DFT results

With the Bethe-Salpeter equation (on r2SCAN's bands), we obtain for KBr2 (C2/m) a S1 exciton binding energy (BSE) of 2.312 eV, an energy of the first bright exciton relative to the lowest singlet exciton of 1484 meV and an exciton singlet–triplet splitting of 596.8 meV.

With r2SCAN+rVV10, we obtain for AuCu3-type ThSn₃ (no spin) a volume per atom of 26.3 A^3/atom. Experiment gives ThSn3 (Pm-3m) a volume of 26.31 Å³/atom (diffraction).

Calculations on BiGaSe₃ (Cm, no. 8) with r2SCAN, of the electrons alone, at long wavelengths yield a birefringence Δn of 0.381 and an index of refraction (n) of 2.981.

Calculations on Mg₂Cu₂GeSi (P4mm, no. 99) with r²SCAN yield a formation energy from the elements of -0.18 eV/atom.

With PBEsol, we obtain for BaAuSi (P-6m2) an electron-phonon resistivity at 300 K of 42.8 uOhm cm.

Calculations on CsRbPd₂Te₄ (C222₁, no. 20) with r2SCAN+rVV10 yield a formation energy from the elements of -0.70 eV/atom.

With r2SCAN+rVV10, we obtain for AgTaNbS₄ (P3m1, no. 156) a magnetic moment of 0.00 μB/atom.

Calculations on Bi2HfWO8 (C2) with r²SCAN yield an electronic contribution to the dielectric constant of 3.53, a lowest optical phonon frequency at Γ of -40 cm-1 and a highest optical phonon frequency for q → 0 including the nonanalytic term of 977 cm-1.

Calculations on Ba₂GaAlH₉F (R3, no. 146) with r²SCAN yield a formation energy from the elements of -0.73 eV/atom.

With r²SCAN, we obtain for Sc₂HfZrSb₂ (P4̄m2, no. 115) a formation energy from the elements of -0.80 eV/atom.

Calculations on ZrCuSi (I4/mmm) with phonons alone in PBEsol, at 300 K yield an electron mean free path at 300 K of 13.3 nm.

With r²SCAN, we obtain for KTa₃O₅F₆ (P6̄2m, no. 189) a volume per atom of 15.7 A^3/atom.

With r²SCAN, we obtain for NaCuH2 (I-42d) a volume per atom of 10.6 A^3/atom.

Calculations on cubic perovskite RbMgH₃ with HSE06 yield a calculated energy gap of 3.24 eV.

With r²SCAN, we obtain for ZrGa₃SiTe (P4/nmm, no. 129) a volume per atom of 20.5 A^3/atom.

Calculations on Pb4MnSe5 (R-3m) with r2SCAN+rVV10 yield a formation energy from the elements of -0.68 eV/atom.